Computed values

When AgInSe2 (I-42d) is measured, the volume is 27.00 Å³/atom (diffraction). Calculations on AgInSe2 [P3m1] with r²SCAN yield a mean atomic volume of 28.4 Å^3/atom.
Calculations on AuC2Na [P4/mmm] with HSEsol yield a mean atomic volume of 18.0 Å^3/atom.
Calculations on MoO6TiV [P42nm] with PBEsol yield a mean atomic volume of 10.2 Å^3/atom.
With PBEsol, we obtain for BaGaZn [Pnma] a mean atomic volume of 24.3 Å^3/atom.
Calculations on YZrAs [I4/mmm] with PBEsol yield a mean atomic volume of 21.3 Å^3/atom.
With r²SCAN, we obtain for As2CuHf6 [P-62m] a mean atomic volume of 18.9 Å^3/atom.
Calculations on C6Ga5In3 [Pm] with r²SCAN yield a mean atomic volume of 14.5 Å^3/atom.
Calculations on Al4GdGe2Pt [C2/m] with MACE-MPA-0 (machine-learned potential) yield a mean atomic volume of 19.8 Å^3/atom.
With r²SCAN, we obtain for VW3O8 [Immm] a mean atomic volume of 11.0 Å^3/atom.
With PET-OMat-S (machine-learned potential), we obtain for PtNi3Ge4 [Pm] a mean atomic volume of 14.5 Å^3/atom.
With MACE-MPA-0 (machine-learned potential), we obtain for Hg2Mg3SSeTe3 [Pm] a mean atomic volume of 32.1 Å^3/atom.
With PBEsol, we obtain for PtCo2Rh3Al6 [Cmmm] a mean atomic volume of 12.7 Å^3/atom.
With r²SCAN, we obtain for PtTe2Ti6 [P-62m] a mean atomic volume of 18.1 Å^3/atom.
Calculations on germanium carbide (GeC) [P2/m] with r²SCAN yield a mean atomic volume of 16.2 Å^3/atom.
With SevenNet-l3i5 (machine-learned potential), we obtain for Al2As2GaP [Immm] a mean atomic volume of 18.0 Å^3/atom.
With PBEsol, we obtain for Co3Cu3Ni2 [P2/m] a mean atomic volume of 10.7 Å^3/atom.
With r²SCAN, we obtain for CdHg2Mg2S4Se [Imm2] a mean atomic volume of 20.3 Å^3/atom.
With optB86b-vdW, we obtain for Ge2NiPtRh2 [P-4m2] a mean atomic volume of 15.4 Å^3/atom.
With r²SCAN, we obtain for Nb3Mo2Co [P4/mmm] a mean atomic volume of 15.9 Å^3/atom.
Calculations on CaIrP [I41md] with r²SCAN yield a mean atomic volume of 19.1 Å^3/atom.
Calculations on Br2CsIn [C2/c] with optPBE-vdW yield a mean atomic volume of 43.6 Å^3/atom.
Calculations on Ba2IrO4 [I4/mmm] with r²SCAN yield a mean atomic volume of 15.3 Å^3/atom.
With r²SCAN, we obtain for chalcopyrite ZnSiAs2 [I-42d] a mean atomic volume of 21.5 Å^3/atom.
With r²SCAN, we obtain for Al5CuNi2 [R3m] a mean atomic volume of 13.6 Å^3/atom.